Calculated properties

formula; space group; case; method; remark; result; expt.
Ta2Mo2CN3; P4/mmm; at 8 GPa; PBE; -; "lattice constant a 4.374 Å; lattice constant c 4.336 Å; density 12.17 g/cm³; mean distance to the nearest neighbour 2.168 Å; mean distance from the Mo site to its 6 nearest neighbours 2.181 Å"; -
beta-quartz GeO2; #180; -; revPBE; -; calculated smallest direct gap 3.058 eV; GeO2 (rutile, P42/mnm): band gap 4.6 eV (single crystal, spectroscopic ellipsometry)
cubic Sc3BSn; #221; -; PBEsol; -; bulk modulus 89 GPa; -
orthorhombic VRu2TaO8; #35; -; PBEsol; -; density of states within about 0.4 eV of the Fermi level 0.399 states/eV per atom; -
pyrochlore Cd2Sb2O7; -; (001) plane strained biaxially by -3%; PBE; -; volume 12.5 Å³/atom; -
tetragonal TiAl2; #139; -; PBE; without LO-TO splitting; highest zone-center phonon 279 cm-1; -
rhombohedral ZnGaAlO4; #160; sheared by +3.38% between the [11-20] and [1-100] axes; LDA; doubtful; hole mass (harmonic mean over directions) 1.238 m_e; -
CaHg2Bi2; P-3m1; -; PET-OMAD-S (machine-learned potential); -; lowest optical phonon at the zone centre (negative if imaginary) 31.48 cm⁻¹; -
trigonal ZrSi2CGe2; #156; -; PBEsol; -; volume 16.3 Å³/atom; -
monoclinic H3TeCCl3; #14; -; HSE06@PBE; -; calculated band gap 4.01 eV; -
MgCdZn2S4; P3m1; -1.5% biaxial strain in the (0001) plane; PBEsol; -; electron effective mass 0.18 m_e; -
rock salt CdSe; -; rock-salt (B1) input geometry; PBE+D4; -; volume 23.0 Å³/atom; CdSe (P63mc): volume 28.05 Å³/atom (diffraction)